Simulation summary

cubic Yb [No. 229]
functional: DFT-LDA
DOS within ~0.2 eV of E_F: 0.661 states/eV per atom
mean magnitude of the group velocity on the Fermi surface: 4.189 10⁵ m/s

beta-SiC
functional: PET-MAD-S 1.6 (machine-learned potential)
relative total energy (P63mc phase taken as zero): -3.00 meV atom⁻¹

delafossite AgInO2 [R-3m]
functional: HSE03
calculated smallest direct gap: 2.329 eV
experiment: smallest direct gap 3.0 eV (3-layer polytype, powder, diffuse reflectance)

monoclinic TiTa2NbC4 [No. 10], (001) biaxial strain, ε = +1.5%
functional: RPBE
DOS within ~0.2 eV of E_F: 0.353 states/eV per atom

spinel CdIn2O4
functional: optB88-vdW
calculated smallest direct gap: 0.994 eV

tetragonal Al2Cu [No. 123]
functional: DFT (PBEsol)
volume: 15.9 Å3/atom
experiment: Al2Cu (I4/mcm): volume 14.96 Å³/atom (diffraction)

trigonal ZnBe2N2 [No. 164]
functional: DFT (PBEsol)
remark: without LO-TO splitting
top zone-centre optical mode: 699 cm⁻¹

monoclinic ordered Sc0.8In0.2N [No. 12]
functional: DFT (PBE)
hole effective mass m_h* harmonically averaged over directions: 0.509 m_e

tetragonal CdSnO2 [No. 99]
functional: HSE06 hybrid DFT
calculated smallest direct gap: 1.615 eV

Cr4S3OBr4, sheet
functional: r2SCAN meta-GGA
maximum local spin moment: 3.032 μ_B

rhombohedral NbSiC2 [No. 160]
functional: DFT (PBEsol)
DOS within ~0.2 eV of E_F: 0.458 states/eV per atom
mean magnitude of the group velocity on the Fermi surface: 3.427 10⁵ m/s
isotropically averaged Drude plasma energy: 3.831 eV
ab-plane unscreened plasma frequency: 3.829 eV
ω_p ∥ c: 3.835 eV
ρ_0λ averaged over transport directions: 13.74 10⁻¹⁶ Ω m²

tetragonal ordered Ba0.5Sr0.5TiO3 [No. 123], strained +3% in shear between [110] and [001]
functional: GLLB-SC
remark: doubtful: the result may have an error that comes from the set-up or the analysis
m_e*: 0.77 m_e